crystal & space group & case & method & remark & result & experimental value \\
\hline
SrPtGa2Pb & I4mm & under 10 GPa pressure & r2SCAN & - & volume 20.9 Å³ per atom & - \\
Au2CuPbTe4 & I-42m & - & OFR2 & - & volume 30.4 Å³ per atom & - \\
NbCr3Al2C2 & P3m1 & - & HSE06 & - & energy of formation 0.13 eV per atom & - \\
Au2Pb & Fd-3m & (001) in-plane biaxial strain of -1.5%, no out-of-plane cell relaxation & EAM (force field) & - & lowest optical phonon at the zone centre (negative if imaginary) 46.83 cm⁻¹ & - \\
YReNi4 & F-43m & on the lattice of YMnNi4 & LDA & - & net moment 0.46 μB per atom & - \\
kesterite Cu2ZnSiS4 & - & - & HSE06 & - & calculated band gap 2.98 eV & Cu2ZnSiS4 (α, orthorhombic): band gap = 3.04 eV \\
Sr2CuO2I & R-3m & - & PBEsol & - & lowest optical phonon at the zone centre (negative if imaginary) 54.30 cm⁻¹; mean electronic relative permittivity 4.220; long-wavelength refractive index (mean over directions) 2.054; birefringence (extraordinary less ordinary index) -0.055 & - \\
Cd6Si2NF & Fm-3m & - & PET-MAD-S 1.6 (machine-learned potential) & doubtful: the cell is unstable against strain in DFT & elastic constant C11 99.66 GPa; elastic constant C12 50.16 GPa; elastic constant C44 -11.24 GPa & - \\
WNi2Si3 & Pmc2_1 & under biaxial strain of +0.75% in the (100) plane & r2SCAN & - & volume 12.9 Å³ per atom & - \\
HfTaW6S12Se4 & Imm2 & under 2 GPa pressure & r2SCAN+D3(BJ) & - & longest distance from Se to its first shell of neighbours 2.590 Å; change in volume -3.756 % & - \\
CaLiBi & P4/nmm & - & PBEsol & - & energy of formation -0.83 eV per atom & - \\
ordered SrZn2Ge0.5Si1.5 & P-4m2 & under biaxial strain of +1% in the (001) plane & WC & - & density of states within about 0.2 eV of the Fermi level 0.201 states/eV per atom; energy relative to the unstrained cell 1.696 meV/atom; mean in-plane stress, positive in tension 1.388 GPa & - \\
HfMoS2Te2 & P3m1 & - & HSE06 & - & calculated band gap 0.00 eV & - \\
Sr4Ni3PdIn4 & Pm & under biaxial strain of -1% in the (010) plane & r2SCAN & - & lattice constant a 7.452 Å; lattice constant b 4.561 Å; lattice constant c 8.295 Å; density 6.434 g/cm³; mean distance to the nearest neighbour 2.848 Å; shortest distance from In to its first shell of neighbours 2.661 Å & - \\
Na3TaF8 & C2/c & under biaxial strain of +2% in the (100) plane & r2SCAN & - & volume 12.4 Å³ per atom & unstrained Na3TaF8 (C2/c): volume = 12.42 Å³/atom (diffraction) \\
laitakarite (Bi4Se3) & - & uniaxial strain ε = +2.4% along [0001] & PET-OMat-S+D3(BJ) (machine-learned potential) & - & energy relative to the unstrained cell 1.456 meV/atom; uniaxial stress, positive in tension 0.696 GPa & - \\
EuCuBi & P6_3/mmc & - & r2SCAN & - & volume 26.1 Å³ per atom & - \\
Co3Ni & P63/mmc & - & PBEsol+SOC & - & density of states within about 0.2 eV of the Fermi level 0.689 states/eV per atom; largest spin moment on one atom 1.614 μB; largest orbital moment on one atom, in size 0.066 μB & - \\
ordered ZnGe0.5Si0.5N2 & I-42m & - & LDA & - & hole mass (harmonic mean over directions) 1.173 m_e & - \\
Cu5Sn4 & I4/mmm & - & SG4 & doubtful: it includes the strain energy of another functional's geometry & energy of formation 0.05 eV per atom & - \\
Ga2Al4P3As3 & P3m1 & - & MACE-MPA-0 (machine-learned potential) & - & volume 22.2 Å³ per atom & - \\
K3AsS4 & I-43m & keeping the Rb3AsS4 lattice & PBEsol & - & calculated band gap 2.08 eV & - \\
V3Fe4 & I4/mmm & - & MACE-MPA-0 (machine-learned potential) & - & energy of formation -0.10 eV per atom & - \\
Ge3SnSeTe3 & R3m & - & LDA & - & volume 26.1 Å³ per atom & - \\
Te2O2SeS & Pm & - & LDA (VWN) & - & mean electron mass 0.27 electron masses & - \\
ScBiO4 & Cmmm & at 6 GPa & DSH & - & calculated smallest direct gap 3.087 eV & - \\
Ta2Nb4As3Sb3 & Cm & - & SOGGA & doubtful: it includes the strain energy of another functional's geometry & energy of formation -0.41 eV per atom & - \\
BaSrAgSb & F-43m & - & r2SCAN+rVV10 & - & onset of strong absorption (10 per μm) 0.740 eV; reflectance at 589 nm 30.31 %; refractive index at 589 nm 2.903; extinction coefficient at 589 nm 1.195; refractive index at 193 nm 0.894; extinction coefficient at 193 nm 1.505 & - \\
V3Ag & Pm-3m & under 5 GPa pressure & r2SCAN & - & volume 13.9 Å³ per atom & - \\
Ti7In4 & R-3m & - & BEEF-vdW & doubtful & net moment 0.14 μB per atom & - \\
PbZn7S7Se & P3m1 & - & optB88-vdW & - & volume 22.2 Å³ per atom & - \\
wurtzite AlAs & - & uniaxial strain ε = +2% along [0001] & PBEsol & without LO-TO splitting & top optical phonon 349 cm⁻¹ & unstrained AlAs (zinc blende, F-43m): highest zone-centre phonon = 363 cm⁻¹ (Raman) \\